Simulation summary

Cr2NbTe6 (space group P-31m); PBEsol (remark: not the ground state); density of states within about 0.2 eV of the Fermi level 0.574 states/eV per atom; spin polarisation near the Fermi level 13.80 %; largest spin moment on one atom 2.544 μB; magnetocrystalline anisotropy (positive for an easy axis) -0.189 meV/atom; magnetocrystalline anisotropy per volume (positive for an easy axis) -1.210 MJ/m³; orbital moment of the most magnetic element 0.009 μB
Zn<sub>5</sub>CdSiO<sub>8</sub> (space group No. 71); PBEsol; volume 11 Å³/atom
Hf<sub>3</sub>Ta<sub>3</sub>Si<sub>4</sub> (space group No. 38), +2% [100] uniaxial strain, lateral dimensions fixed; OFR2; density of states within about 0.2 eV of the Fermi level 0.304 states/eV per atom
Pb2MgZnS4 (space group Pmm2); LDA; hole mass (harmonic mean over directions) 0.384 m_e
SnGeTe<sub>3</sub> (space group No. 14); rSCAN; calculated band gap 0.5 eV
MnTiF6 (space group P-1), -3% biaxial strain in the (010) plane; HSE12s (remark: doubtful); hole mass (harmonic mean over directions) 2.057 m_e
HfMn<sub>3</sub>Ga<sub>8</sub> (space group No. 156), at p = 1.5 GPa; PBEsol; density of states within about 0.4 eV of the Fermi level 0.466 states/eV per atom; spin polarisation near the Fermi level 1.41 %; largest spin moment on one atom 3.211 μB
V<sub>2</sub>CrFe (space group No. 225), +3% shear, axes [110] and [001]; PBEsol; density of states within about 0.2 eV of the Fermi level 0.490 states/eV per atom; mean Fermi velocity 2.744 10⁵ m/s; energy relative to the unstrained cell 2.618 meV/atom; shear stress 2.443 GPa
SrCuSF (space group No. 129); r2SCAN (remark: doubtful); hole mass (harmonic mean over directions) 1.028 m_e
CaIn2O4 (space group I4/mmm); r2SCAN+D3(BJ) (remark: doubtful: the cell is unstable against strain in DFT); shear modulus (Hill average) 41.33 GPa; Young's modulus (Hill average) 113.2 GPa; elastic constant C11 258.4 GPa; elastic constant C12 45.26 GPa; elastic constant C13 91.55 GPa; elastic constant C33 358.6 GPa
LaAgIn<sub>5</sub> (space group No. 123); HSE06; volume 26 Å³/atom
Hg<sub>7</sub>O<sub>3</sub>Cl<sub>2</sub> (space group No. 57); PBEsol (remark: without LO-TO splitting); highest zone-center phonon frequency 563 cm-1
Ag3BrI2 (space group Imm2); GFN1-xTB (tight binding); bulk modulus 40 GPa
C<sub>6</sub>H<sub>2</sub>F<sub>4</sub> (space group No. 14); HSE06+D3(BJ); volume 12 Å³/atom; vs observed: volume 11.81 Å³/atom (173 K, diffraction)
Hf4SnS4Se6 (space group P3m1), +1% uniaxial strain along [1-100]; HSE06; calculated smallest direct gap 1.720 eV
CsHgSbCl<sub>6</sub> (space group No. 149); PBEsol (remark: without LO-TO splitting); highest zone-center phonon frequency 245 cm-1
P (space group R-3m), started as R-3m; vdW-DF3-opt2; density of states within about 0.2 eV of the Fermi level 0.151 states/eV per atom; mean Fermi velocity 6.069 10⁵ m/s
In<sub>2</sub>S<sub>3</sub> (space group No. 166); rev-vdW-DF2; calculated band gap 0.4 eV; vs observed: In2S3 (beta, tetragonal, I41/amd): band gap 2.0 eV (single crystal, optical absorption)
C<sub>24</sub>H<sub>14</sub>N<sub>2</sub>O<sub>2</sub>Te<sub>2</sub> (space group No. 14); PBEsol; calculated smallest direct gap 0.924 eV
HgGa<sub>4</sub>As<sub>4</sub>Se (space group No. 160), +2.4% axial strain in the [1-100] direction; PET-MAD-S 1.6+D3(BJ) (machine-learned potential); volume 24 Å³/atom
ScZrFeGe<sub>2</sub> (space group No. 12); PBEsol; volume 16 Å³/atom
Ba<sub>2</sub>HfSe<sub>4</sub> (space group No. 11); r2SCANh; calculated band gap 3.1 eV
Ge5STe4 (space group Imm2); LDA (remark: doubtful); mean electron effective mass 0.23 m_e
K<sub>2</sub>SCl<sub>4</sub>Br<sub>2</sub> (space group No. 139); PET-OMat-S (machine-learned potential); volume 29 Å³/atom
UNiGa<sub>5</sub> (space group No. 123); PBEsol+SOC (remark: not the ground state); density of states within about 0.2 eV of the Fermi level 1.079 states/eV per atom; largest orbital moment on one atom, in size 0.579 μB
NiAs-type BeTe; HSE06 (remark: doubtful: it includes the strain energy of another functional's geometry); formation energy 0.1 eV/atom
In<sub>4</sub>GaN<sub>5</sub> (space group No. 82); HSE06; volume 15 Å³/atom
RuAl<sub>2</sub> (space group No. 225), with the lattice vectors of PtAl<sub>2</sub>; MACE-MPA-0 (machine-learned potential); longitudinal speed of sound in a polycrystal 5.516 km/s; transverse speed of sound in a polycrystal 2.543 km/s; elastic Debye temperature 329.1 K; vs observed: unstrained RuAl2 (orthorhombic TiSi2 type, Fddd): Debye temperature 520 K (ceramic, from elastic constants, ultrasonic pulse echo)
In<sub>2</sub>Se<sub>5</sub> (space group No. 9); r2SCAN+D3(BJ); hole mass (harmonic mean over directions) 1.430 m_e
Zr<sub>2</sub>BiN (space group No. 194); SevenNet-0 (machine-learned potential) (remark: doubtful: it relaxed to a cell whose proportions differ from the given one's by over 8%); lowest optical phonon at the zone centre (negative if imaginary) 38.96 cm⁻¹
NaSbS<sub>2</sub> (space group No. 12), +3% biaxial strain in (001), no Poisson relaxation; r2SCAN; mean in-plane stress, positive in tension 2.244 GPa
HfTa3O6 (space group R-3); PBEsol; formation energy -2.7 eV/atom